{"compound": "YAgS₂", "space_group": "P2₁2₁2₁, no. 19", "system": "on the lattice of YAgSe2", "method": "GGA-PBEsol", "theoretical band gap [eV]": 2.12}
{"compound": "MgTiCuZn", "space_group": "F4̄3m, no. 216", "method": "SCAN", "density of states within about 0.2 eV of the Fermi level [states/eV per atom]": 0.476, "mean Fermi velocity [10⁵ m/s]": 4.686}
{"compound": "Ti₄RuPd", "space_group": "P4/mmm, no. 123", "system": "-3% biaxial strain in the (001) plane", "method": "HSE", "remark": "without LO-TO splitting", "highest zone-center phonon frequency [cm-1]": 349}
{"compound": "AgTi2As3", "space_group": "P-4m2", "method": "r²SCAN", "formation energy [eV/atom]": -0.51}
{"compound": "silver niobium oxide (AgNbO₃)", "space_group": "P4mm, no. 99", "method": "M05-2X", "theoretical smallest direct gap [eV]": 6.647, "experimental value": "AgNbO3 (Pbcm): band gap 2.8 eV (polycrystal, UV-vis absorption)"}
{"compound": "MgCd2BeSe4", "space_group": "Pm", "method": "HLE17", "mean electron effective mass [m_e]": 0.20}
{"compound": "YBO₂S", "space_group": "Cmc2₁, no. 36", "method": "r2SCAN+D3(BJ)", "volume [Å³/atom]": 18.2}
{"compound": "Y₅InN₆", "space_group": "P2/m, no. 10", "system": "+1.6% biaxial strain in the (010) plane", "method": "PET-OMat-S (machine-learned potential)", "volume [Å³/atom]": 14.8}
{"compound": "YRhGe₃", "space_group": "I4mm, no. 107", "method": "r²SCAN", "density of states within about 0.2 eV of the Fermi level [states/eV per atom]": 0.279}
{"compound": "CaCu2Te2", "space_group": "P-3m1", "method": "BEEF-vdW", "remark": "doubtful", "mean electron effective mass [m_e]": 0.20}
{"compound": "ScPtSn", "space_group": "P63mc", "method": "GGA-PBEsol", "remark": "without LO-TO splitting", "highest zone-center phonon frequency [cm-1]": 234}
{"compound": "MgHg₂ZnTe₄", "space_group": "R3m, no. 160", "method": "HSE", "remark": "without LO-TO splitting", "highest zone-center phonon frequency [cm-1]": 263}
{"compound": "Ta₂TiSi₃C₆", "space_group": "P3m1, no. 156", "system": "+1.2% shear strain between [0001] and [11-20]", "method": "HSE", "density of states within about 0.4 eV of the Fermi level [states/eV per atom]": 0.248, "energy relative to the unstrained cell [meV/atom]": 0.237, "shear stress [GPa]": 0.628}
{"compound": "CdAlSbSe", "space_group": "R3m, no. 160", "system": "-3.6% biaxial strain in the (0001) plane", "method": "r²SCAN", "strain normal to the (0001) plane [%]": 2.394}
{"compound": "SrMg₂N₂", "space_group": "P3̄m1, no. 164", "system": "-1% biaxial strain in the (0001) plane", "method": "AM05", "theoretical band gap [eV]": 1.87}
{"compound": "ScZr₂Si", "space_group": "I4̄m2, no. 119", "method": "PET-OMAD-S (machine-learned potential)", "remark": "without LO-TO splitting", "highest zone-center phonon frequency [cm-1]": 262}
{"compound": "Ag₃Si₂", "space_group": "R3̄m, no. 166", "method": "r2SCAN+SOC", "theoretical band gap [eV]": 0.00}
{"compound": "Sc₂B₃N₅", "space_group": "Imm2, no. 44", "method": "TASK", "remark": "doubtful: the gap is so narrow that the bands may be inverted", "hole mass (harmonic mean over directions) [m_e]": 0.615}
{"compound": "Pt₂IBr₃", "space_group": "P1, no. 1", "method": "r²SCAN", "theoretical smallest direct gap [eV]": 1.568}
{"compound": "1T-hafnium disulphide", "system": "+0.75% uniaxial strain along [11-20]", "method": "r2SCANh", "theoretical band gap [eV]": 1.91, "experimental value": "unstrained HfS2 (P-3m1): band gap 1.7 eV"}
{"compound": "AgCdAlS₃", "space_group": "Cm, no. 8", "method": "GGA-PBEsol", "elastic Debye temperature [K]": 251.4}
{"compound": "Sc₂AlN₃", "space_group": "Immm, no. 71", "system": "at 4 GPa", "method": "PET-MAD-S 1.6 (machine-learned potential)", "volume [Å³/atom]": 10.2}
{"compound": "TaNb₂VN₄", "space_group": "Pmm2, no. 25", "method": "r2SCAN+SOC", "density of states within about 0.2 eV of the Fermi level [states/eV per atom]": 0.068}
{"compound": "Ca₃PbF₈", "space_group": "Pm3̄m, no. 221", "system": "+1.6% biaxial strain in the (001) plane, other dimensions held", "method": "HSE", "theoretical smallest direct gap [eV]": 7.023}